Simulation summary

Calculations on orthorhombic CaCl2 (Pnnm) (-2.4% biaxial strain in the (010) plane) with HSE06@PBE yield a calculated bandgap of 7.11 eV. Measurements on unstrained CaCl2 (Pnnm) find a band gap of 10.5 eV (single crystal, XPS and quantum yield).

Calculations on 3R-molybdenum(IV) telluride with LDA yield a calculated bandgap of 0.68 eV. Experimentally, MoTe2 (P63/mmc) has a band gap of 0.94 eV (room-temperature photoluminescence).

Calculations on tetragonal LiBr2F (P4/mmm) with HSE06 (remark: doubtful: the step to a band edge, which was taken from another method's bands, may not hold here) yield a calculated bandgap of 0.95 eV.

Calculations on rhombohedral calcium nitride chloride (R-3m) (uniaxial strain ∥ [0001]: -2%) with HSE06@PBE yield a calculated bandgap of 3.63 eV.

With PBE, we obtain for lanthanum zirconium oxide pyrochlore (uniaxial strain ∥ [001]: +4.5%, transverse dimensions constant) a calculated bandgap of 3.91 eV.

Calculations on rhombohedral AlGaIn2S6 (R3) with HSE06@PBE yield a calculated bandgap of 1.94 eV.

With vdW-DF-cx, we obtain for tetragonal copper monoxide (P42/mmc) (+1.5% biaxial strain parallel to (001)) a calculated bandgap of 0.00 eV.

With PBE, we obtain for monoclinic Al4N3F3 (C2) (-2% biaxial strain parallel to (001)) a calculated bandgap of 2.98 eV.